| Compound | Space group | System | Functional | Remark | Highest Γ-point phonon frequency [cm^-1] | lab value |
|---|---|---|---|---|---|---|
| ordered CuIn₀.₅Al₀.₅O₂ | P3̄m1 | - | SevenNet-l3i5+D3(BJ) (machine-learned potential) | without LO-TO splitting | 763 | - |
| Ge3C | P3m1 | - | GFN1-xTB (tight binding) | without LO-TO splitting | 581 | - |
| LaIrSi3 | I4mm | -2% biaxial strain in the (001) plane | PBEsol | without LO-TO splitting | 395 | - |
| Ca4SbBiO | I4mm | - | r2SCAN | without LO-TO splitting | 326 | - |
| WC-type CrC | P6̄m2 | ε_biax = -2% in the (0001) plane | PBEsol | without LO-TO splitting | 644 | - |
| KNi₂Hg₉ intermetallic | P6/mmm | - | PBEsol | doubtful: it relaxed to a cell whose proportions differ from the given one's by over 8%; without LO-TO splitting | 248 | - |
| trigonal Te | - | at 1.5 gigapascals | PBE+rVV10L | without LO-TO splitting | 126 | Te (crystalline tellurium, P3121) at ambient pressure: highest zone-centre phonon = 142 cm⁻¹ (Raman scattering) |
| rutile SnO₂ | P4₂/mnm | under uniaxial strain of -3% in the [001] direction | LDA | without LO-TO splitting | 755 | unstrained SnO2 (rutile, P42/mnm): highest zone-centre phonon = 779.5 cm⁻¹ (powder, 80 K, Raman spectroscopy) |